{"formula": "SnNbSe₂", "sg": "P6̄m2, no. 187", "xc": "r²SCAN", "heat of formation [eV atom⁻¹]": -0.76}
{"formula": "Ca₃LaCr₂Ti₂O₁₂(112̄)", "sg": "P1, no. 1", "xc": "r²SCAN", "surface energy per unit area [J/m^2]": 1.33}
{"formula": "Cu₂MgSiTe₃S", "sg": "Cm, no. 8", "xc": "DD-r²SCANH with spin-orbit coupling", "computed energy gap [eV]": 1.74}
{"formula": "L21 Pd₂MnSn", "xc": "r²SCAN", "heat of formation [eV atom⁻¹]": -0.53}
{"formula": "LiBeAs", "sg": "P4/nmm", "xc": "r²SCAN+rVV10", "heat of formation [eV atom⁻¹]": -0.58}
{"formula": "NaInS2", "sg": "R-3m", "xc": "r²SCAN", "heat of formation [eV atom⁻¹]": -1.11}
{"formula": "Cr₂Rh₅(100)", "sg": "C2/c, no. 15", "xc": "r²SCAN", "surface energy per unit area [J/m^2]": 2.58}
{"formula": "Ac₃CoO₆", "sg": "Cmc2₁, no. 36", "xc": "HSE06", "computed energy gap [eV]": 3.26}
{"formula": "B2 TiCo", "case": "spin polarisation off", "measured": "TiCo (Pm-3m): bulk modulus 154 GPa", "xc": "r²SCAN", "bulk modulus B [GPa]": 195}
{"formula": "MgO", "xc": "r²SCAN", "sulfidation energy with H₂S [eV per H₂S]": 0.38}
{"formula": "Mn₄FeAl₅", "sg": "P4/mmm, no. 123", "xc": "PBEsol+DMFT at 600 K with a fixed double counting, paramagnetic", "DMFT bandgap E_g in the PM phase [eV]": 0.0, "largest unscreened (instantaneous) local moment along one axis within DMFT [μ_B]": 2.98, "DMFT persistent local moment [μ_B]": 2.58}
{"formula": "Zr₃Co₈Cu", "sg": "R3m, no. 160", "xc": "r²SCAN", "mass density [g/cm³]": 8.37, "decomposition energy (negative if stable) [meV/atom]": 47, "atomisation energy per atom [eV atom⁻¹]": 5.07, "DOS at the Fermi level [per eV per atom]": 0.97}
{"formula": "NdFeRu", "sg": "Imma, no. 74", "xc": "r²SCAN", "remark": "4f moments left out", "resultant moment per magnetic site with spin orientations relaxed [μ_B]": 2.88, "magnetisation with non-collinear order allowed [T]": 0.62}
{"formula": "LiFeAlH₆", "sg": "P6₃, no. 173", "xc": "r²SCAN", "computed energy gap [eV]": 1.77}
{"formula": "ZrIrBi", "sg": "F4̄3m, no. 216", "xc": "HSE06", "computed energy gap [eV]": 0.91}
{"formula": "Ti₄As₃", "sg": "I4̄3d, no. 220", "xc": "PBEsol", "bulk modulus B [GPa]": 146}
{"formula": "Mg₂ZnWO₆", "sg": "R3, no. 146", "xc": "HSE06", "volume per atom [Å³/atom]": 10.7}
{"formula": "PrSn2", "sg": "Cmmm", "xc": "r²SCAN+rVV10", "remark": "4f moments left out", "magnetic moment [μB per atom]": 0.00}
{"formula": "HgSO₄", "sg": "F4̄3m, no. 216", "xc": "r²SCAN", "magnetic moment [μB per atom]": 0.00}
{"formula": "pyrochlore La₂Ti₂O₇", "sg": "Fd3̄m, no. 227", "measured": "La2Ti2O7 (P21): optical gap 4.0 eV", "xc": "G0W0 with spin-orbit coupling", "computed energy gap [eV]": 4.67}
{"formula": "BaMgO2", "sg": "P3121", "xc": "AFQMC on cohesion (against r²SCAN)", "auxiliary-field quantum Monte Carlo correction to the cohesive energy [eV atom⁻¹]": -0.09}
{"formula": "elpasolite Rb₂NaYF₆", "sg": "Fm3̄m, no. 225", "xc": "G0W0 with the Bethe-Salpeter equation (from r²SCAN)", "computed optical energy gap from BSE on top of G0W0 [eV]": 9.67, "G0W0-BSE energy of the first direct exciton [eV]": 9.67, "computed electron–hole binding energy counted in the optical gap E_opt [eV]": 1.49}
{"formula": "InSiS3", "sg": "R-3", "xc": "HSE06", "computed lowest direct bandgap [eV]": 2.96, "mass density [g/cm³]": 3.23, "decomposition energy (negative if stable) [meV/atom]": 43}
{"formula": "ZrMn₆Ga₂Sn₄", "sg": "P6/mmm, no. 191", "xc": "r²SCAN", "shear modulus of elasticity [GPa]": 57, "elastic modulus [GPa]": 139}
{"formula": "BaSr₂(PO₄)₂", "sg": "R3̄m, no. 166", "xc": "r²SCAN0", "computed lowest direct bandgap [eV]": 8.79, "mass density [g/cm³]": 4.87, "decomposition energy (negative if stable) [meV/atom]": 13}
{"formula": "Cu₄ZrSe₄", "sg": "P2/m, no. 10", "xc": "r²SCAN", "magnetic moment [μB per atom]": 0.00}
{"formula": "WO(PO₄)", "sg": "C2/c, no. 15", "xc": "r²SCAN+U", "bulk modulus B [GPa]": 80}
{"formula": "AlIr2O6", "sg": "P321", "xc": "r²SCAN", "heat of formation [eV atom⁻¹]": -1.51}
{"formula": "P₄N₄F₈", "sg": "P2₁/c, no. 14", "xc": "r²SCAN+rVV10", "magnetic moment [μB per atom]": 0.00}
{"formula": "Rb₁₂Au₅Bi", "sg": "Immm, no. 71", "xc": "r²SCAN", "DOS at the Fermi level [per eV per atom]": 0.36}
{"formula": "Zr₂ZnC", "sg": "Cmcm, no. 63", "xc": "r²SCAN", "mass density [g/cm³]": 6.59, "decomposition energy (negative if stable) [meV/atom]": 11, "atomisation energy per atom [eV atom⁻¹]": 5.80, "DOS at the Fermi level [per eV per atom]": 0.37}
{"formula": "MnFeAl₄(110)", "sg": "P4/mmm, no. 123", "xc": "r²SCAN", "surface energy per unit area [J/m^2]": 1.47}